According to r2SCAN, KI [Fm-3m] (at 4.5 GPa) has a theoretical band gap of 4.9 eV. Experiment gives KI (rocksalt, Fm-3m) at ambient pressure a band gap of 6.2 eV.
According to GLLB-SC, spinel magnesium gallium oxide [Fd-3m] has a theoretical band gap of 5.8 eV.
At the GW (G₀W₀@PBE) level, zirconium oxide [P4_2/nmc] shows a theoretical band gap of 5.6 eV. In the lab, ZrO2 (P42/nmc) shows a band gap of 5.8 eV (tetragonal).
At the r2SCAN level, SnWO5 [I4mm] (at 5 GPa) shows a theoretical band gap of 2.7 eV.
According to revTPSS, orthorhombic tungsten semicarbide has a theoretical band gap of 0.0 eV. Measurements on W2C (Pbcn) find a band gap of 0 eV (orthorhombic, metallic, no gap).
According to HSE06@PBE, quartz (silicon dioxide) [P3_121] ((0001) biaxial strain, ε_∥ = +2.25%, ε_⊥ = 0) has a theoretical band gap of 7.5 eV. When unstrained SiO2 (quartz, P3121) is measured, the band gap is 9.0 eV (approximate).
At the GLLB-SC level, barium dichloride [Pnma] (biaxial ε_∥ = -3.6%, (001) plane) shows a theoretical band gap of 8.1 eV.
At the GW (G₀W₀@PBE) level, Li2P3 [C2/m] (at 6 GPa) (remark: doubtful: the step to a band edge, which was taken from another method's bands, may not hold here) shows a theoretical band gap of 1.3 eV.
According to PBE+D3(BJ), CuAgAl2Se4 [I-4] (-2% biaxial strain in the (001) plane) has a theoretical band gap of 1.0 eV.
At the r2SCAN level, K6OBr4 [R-3c] shows a theoretical band gap of 2.2 eV.
According to HSE06@PBE, ordered HfS0.5Se1.5 [P-3m1] (P-3m1 site ordering, fraction of unlike pairs = 12%) has a theoretical band gap of 1.0 eV. As measured, HfS0.5Se1.5 (alloy, P-3m1) has a band gap of 1.35 eV (300 K, optical absorption edge).
At the PBE level, Al3O4 [Imma] (at 6 GPa) shows a theoretical band gap of 0.0 eV.
At the HSE06@PBE level, BiLiTe2 [R3m] shows a theoretical band gap of 1.0 eV.
At the PBE+SOC level, caesium-I (biaxial ε_∥ = -1.5%, (111) plane) shows a theoretical band gap of 0.0 eV. Experimentally, unstrained Cs (bcc, Im-3m) has a band gap of 0 eV (a metal, no gap).
According to PBE, ZrMoP [P-62m] (-0.8% biaxial strain in the (0001) plane) has a theoretical band gap of 0.0 eV.
At the PBEsol level, CuZr [P4/nmm] (in the ZrAg lattice) shows a theoretical band gap of 0.0 eV.